Calculated properties

compound, symmetry, case, experiment, theory, remark, result
CuIn4ScO8, No. 216, -, -, MACE-MPA-0 (machine-learned potential), -, atomic volume 13.5 Å^3/atom
MgAu2CoC, P4/mmm, -, -, DFT (LDA), -, D(E) averaged from about 0.2 eV below to about 0.2 eV above EF 0.644 states/eV per atom; maximum local spin moment 0.000 μ_B
In8AlGaAs10, Cm, +2% uniaxial strain along [010], -, DFT-PBEsol, -, E_strained − E_unstrained 2.538 meV per atom; uniaxial stress σ (positive in tension) 1.510 GPa
NaHg2GaO4, I-42m, -, -, HSE12, -, calculated band gap Eg 1.64 eV
LaFCl2, No. 160, uniaxial strain ε = +0.5% along [1-100], -, PBEsol+D3, doubtful: it relaxed to a cell whose proportions differ from the given one's by over 8%, conduction-band effective mass 8.06 m0
MgSiN2, No. 8, -, "MgSiN2 (wurtzite-type superstructure, orthorhombic, Pna21): band gap = 5.6 eV (powder, X-ray absorption and emission spectroscopy)", DFT (r2SCAN), -, calculated band gap Eg 3.04 eV
KCuGaF6, No. 5, -, -, PBEsol+U, -, maximum local spin moment 0.853 μ_B
AgGaS2, No. 166, -, "AgGaS2 (I-42d): formation enthalpy = -302.8 kJ/mol (298 K, EMF)", rMS-RPBEl, doubtful: it includes the strain energy of another functional's geometry, E_form -0.22 eV/atom
AlGaP2Te4Se4, No. 1, uniaxial strain ε = +1% along [100], -, rev-vdW-DF2, -, calculated band gap Eg 0.76 eV
Ti2TaAl, P4/mmm, -, -, EAM (force field), doubtful: it relaxed to a cell whose proportions differ from the given one's by over 8%, elastic stiffness constant C44 62.91 GPa; Voigt-Reuss-Hill Poisson ratio ν_VRH 0.355
Ir2CoAl3, P4/mmm, -, -, DFT (r2SCAN), -, D(E) averaged from about 0.2 eV below to about 0.2 eV above EF 0.181 states/eV per atom; spin polarisation in the vicinity of the Fermi level 36.35 %; Hill-averaged shear modulus GH 136.1 GPa; Hill Young's modulus EH 340.7 GPa; elastic stiffness constant C11 398.8 GPa; elastic stiffness constant C12 143.0 GPa
Sb2PBi, No. 122, -, -, DFT-PBEsol, -, calculated band gap Eg 0.00 eV
Bi6SeTe8, No. 156, -, -, rev-vdW-DF2, -, E_form -0.24 eV/atom
VCrPt6, No. 123, -, -, MACE-MPA-0 (machine-learned potential), -, E_form -0.38 eV/atom
Sc8AsPS4, No. 38, -, -, DFT (r2SCAN), -, length of lattice vector a 12.19 Å; b 3.670 Å; lattice parameter c 11.94 Å; ρ_calc 3.691 g/cm³; mean distance to the closest neighbouring atom 2.531 Å
C2H2N2S2, No. 61, pressure: 1.5 GPa, "C2H2N2S2 (Pbca): a = 8.249, b = 13.075, c = 8.623 Å (296 K, diffraction, on the paper's own axes)", r2SCAN+D3(BJ), -, length of lattice vector a 7.686 Å; b 12.78 Å; lattice parameter c 8.356 Å; ρ_calc 1.913 g/cm³; mean distance to the closest neighbouring atom 1.284 Å; minimum first-shell distance around H 1.042 Å
Y3TiN, No. 221, -, -, DFT-PBEsol, doubtful, atomic volume 21.8 Å^3/atom
WPd12, No. 204, -, -, PET-OMat-S (machine-learned potential), -, longitudinal acoustic velocity (polycrystalline average) 4.289 km/s; transverse acoustic velocity vT in polycrystalline form 1.937 km/s; Debye characteristic temperature from elastic data 258.6 K
BeMnO2, No. 122, -, -, DFT (r2SCAN), not the ground state, Hill-averaged shear modulus GH 64.06 GPa; Hill Young's modulus EH 170.1 GPa; elastic stiffness constant C11 260.0 GPa; elastic stiffness constant C12 132.9 GPa; elastic stiffness constant C13 142.2 GPa; elastic stiffness constant C33 167.7 GPa
WSn3S4Se4, No. 6, -, -, r2SCAN+rVV10, -, E_form -0.46 eV/atom
Pb2HgSTe2, I4/mmm, at 4.5 GPa, -, DFT (r2SCAN), -, length of lattice vector a 4.450 Å; lattice parameter c 17.42 Å; ρ_calc 8.688 g/cm³; mean distance to the closest neighbouring atom 2.706 Å; mean Hg-site bond distance (CN = 6) 3.019 Å
Li4MnVAs3O12, No. 1, -, -, PBEsol+U, -, maximum local spin moment 4.611 μ_B
hexagonal GaP, -, -, "GaP (cubic, F-43m): hole mass = 0.6 m_e", DFT (LDA), -, direction-averaged hole mass mh (harmonic mean) 0.251 m0
Ta3N5, No. 63, uniaxial strain ε = -1.5% along [100], -, DFT-PBEsol, -, E_strained − E_unstrained 2.435 meV per atom; uniaxial stress σ (positive in tension) -3.965 GPa
Mg3ZnPb2S4Se2, P1, -, -, DFT-PBEsol, -, E_form -0.92 eV/atom
Pd3Co3Ni, No. 107, -, -, MACE-MPA-0 (machine-learned potential), -, atomic volume 13.0 Å^3/atom
CaZnAsI, No. 166, -, -, MACE-MPA-0+D3(BJ) (machine-learned potential), -, E_form -1.13 eV/atom
AgAl2AsSe2, No. 119, -, -, DFT (r2SCAN), -, ρ_calc 4.541 g/cm³; mean distance to the closest neighbouring atom 2.466 Å; length of lattice vector a 3.976 Å; lattice parameter c 18.26 Å; mean Al-site bond distance (CN = 4) 2.434 Å
TiTa, No. 59, -, -, HISS+SOC, -, D(E) averaged from about 0.2 eV below to about 0.2 eV above EF 0.754 states/eV per atom
ZrPdCuIn, No. 131, -, -, PET-OMAD-S (machine-learned potential), -, energy difference ΔE with respect to the F-43m ordered configuration 13.50 meV per atom
Mg3Sn2Se2Te3, No. 12, -, -, MACE-MPA-0 (machine-learned potential), -, atomic volume 27.0 Å^3/atom
Pd2CoIn, P4/mmm, -, -, DFT (r2SCAN), -, E_form -0.28 eV/atom